With HSE06 hybrid DFT, we obtain for Ta2Pt9In (#123) an electronic density of states near the Fermi level (within about 0.4 eV) of 0.495 states/eV per atom.
With r2SCAN meta-GGA, we obtain for BaBePH (#156) an atomic volume of 17.4 Å3/atom.
With HSE06 hybrid DFT, we obtain for the (101) surface of Sc3Ir2Zn (#123) (9.1 Å film) a WF of 3.49 eV.
With TM, we obtain for a neutral Ti-on-Ga antisite defect (next to 8 Ga and 4 Ti) in TiNbGa6 (#123) (32-atom cell) an electronic density of states near the Fermi level (within about 0.4 eV) of 0.323 states/eV per atom.
With HSE06 hybrid DFT, we obtain for Zr2TaMoC4 (R3m) an electronic density of states near the Fermi level (within about 0.2 eV) of 0.247 states/eV per atom.
With HISS, we obtain for Sr3Zn8Ga3 (#2) an electronic density of states near the Fermi level (within about 0.4 eV) of 0.327 states/eV per atom.
With PBEsol+SOC, we obtain for Rb2VF2Cl4 (#12) a max. atomic spin moment ms of 0.936 μB and a maximum magnitude of the site-projected orbital moment of 0.037 μB.
Calculations on the (11-20) surface of LaYSeS (#160) (4.0 Å film) with DFT (PBEsol) yield a WF of 2.69 eV.
With r2SCAN meta-GGA, we obtain for Lu8O8H5F3 (R3m) an atomic volume of 12.0 Å3/atom.
With PET-OMat-S (machine-learned potential), we obtain for PdRhNi2AsP (#99) a Voigt–Reuss–Hill shear modulus of 40.45 GPa, an E_Hill of 113.0 GPa, a C11 of 214.9 GPa, a C12 of 160.7 GPa, a C13 of 147.7 GPa and a C33 of 322.1 GPa.
Calculations on a Si substitutional on Sb (site 2 of 3) in Ga4PSb3 (#160) (1 in 12) with PET-OMAD-S (machine-learned potential) yield a ΔE_sub of 0.52 eV.
With r2SCAN meta-GGA, we obtain for the (110) surface of LiZrRhPb (#216) (13.7 Å film) a mean nearest-neighbour distance of 2.704 Å, a separation of the film's two opposite outermost atomic planes of 14.33 Å and a separation of the closest pair of atoms of 2.596 Å.
With DFT (PBEsol), we obtain for indium niobate (InNbO4) (#88) an atomic volume of 11.4 Å3/atom. Experimentally, InNbO4 (P2/c) has a volume of 11.96 Å³/atom (diffraction).
Calculations on Mn2Pd6Ag (#12) with PBEsol+DMFT (remark: not the ground state) yield a calculated band gap Eg of 0.00 eV.
With PET-OMat-S (machine-learned potential), we obtain for a neutral Fe-on-Pt antisite defect in Fe4RhPt (#216) (24-atom cell, from the pure elements) a formation energy of 0.76 eV.
With DFT (PBEsol), we obtain for Sr4AlGaTe8 (#6) an electronic density of states near the Fermi level (within about 0.4 eV) of 0.081 states/eV per atom and a Sr2GaTe4–Sr2AlTe4 mixing energy (P21/m endmembers as reference) of 0.273 meV/atom.
Calculations on a neutral vacancy on the Se sublattice (site 1 of 2) in dipotassium diselenide (KSe) (#189) (36-atom cell) with DD-r2SCANH yield a calculated largest energy gap near the Fermi level of 2.994 eV and a calculated HOMO-LUMO gap of 2.994 eV.
Calculations on a Re substitutional on Al (4-fold site) in θ-aluminum oxide (#12) (1 in 12) with DFT (PBEsol) (remark: doubtful: two programs disagree under PBEsol) yield a max. atomic spin moment ms of 1.041 μB.
With r2SCAN meta-GGA, we obtain for a neutral vacancy on the Cl sublattice (site 1 of 2) in Zr6CoCl15 (#229) (44-atom cell) a net μ_spin per cell of 1 μB and a max. atomic spin moment ms of 0.574 μB.
With r2SCAN+D3(BJ)-ATM+SOC, we obtain for the (10-10) surface of WRh5 (#189) (4.1 Å film) an electronic density of states near the Fermi level (within about 0.2 eV) of 1.461 states/eV per atom.
Calculations on Au4C6Se3S3 (#1) with DFT (PBEsol) (remark: doubtful: the cell and its end members may not have kept one structure) yield an Au2C3S3–Au2C3Se3 mixing energy (P-1 endmembers as reference) of 2.029 meV/atom.
Calculations on an Au substitutional on Rh (next to 2 Al and 10 Rh) in Rh7Al (#225) (1 in 28) with HSE06 hybrid DFT yield an electronic density of states near the Fermi level (within about 0.4 eV) of 0.633 states/eV per atom.
With r2SCAN meta-GGA, we obtain for CaAsP (#6) a calculated band gap Eg of 0.00 eV.
Calculations on the (001) surface of IrBi2 (C2/m) (17.5 Å film) with MGGAC yield an electronic density of states near the Fermi level (within about 0.2 eV) of 0.500 states/eV per atom.
Calculations on the (11-20) surface of Mg2Pb3S3Se2 (#160) (6.0 Å film) with HSE06 hybrid DFT yield an ionization potential (IP) of 4.91 eV.
Calculations on a neutral vacancy on the N sublattice (next to 1 Ge and 3 Zr) in Zr3Ge2SiN8 (#44) (28-atom cell) with HISS (remark: doubtful) yield a net μ_spin per cell of 0.500 μB and a max. atomic spin moment ms of 0.046 μB.
With r2SCAN+rVV10, we obtain for the (010) surface of TaCo (#63) (4.1 Å film) a surface energy σ of 3.35 J m-2.
With r2SCAN meta-GGA, we obtain for a Cr substitutional on Bi in bismuth oxyselenide (Bi2O2Se) (#139) (1 in 10) (remark: doubtful: the run may have ended in a false, metastable or unconverged electronic or spin state) an average nearest-neighbor distance at the 4-coordinate dopant site of 1.940 Å.
With DFT (PBEsol), we obtain for a neutral vacancy on the Mg sublattice (next to 4 Mg and 12 Ni) in Mg3Ni8Sn (#8) (36-atom cell, from the pure elements) a formation energy of 2.31 eV.
With optB88-vdW, we obtain for Sb substituting for As (site 1 of 2) in Hf2As (P31m) (1 in 9) an electronic density of states near the Fermi level (within about 0.4 eV) of 0.705 states/eV per atom.
With MACE-MPA-0 (machine-learned potential), we obtain for the (110) surface of La4Sc (#139) (5.1 Å film) a surface energy σ of 0.65 J m-2.
Calculations on an O substitutional on N in a sheet of zirconium nitride chloride (ZrNCl) (1 in 8) with DFT (PBEsol) (remark: doubtful) yield a net μ_spin per cell of 0.333 μB and a max. atomic spin moment ms of 0.023 μB.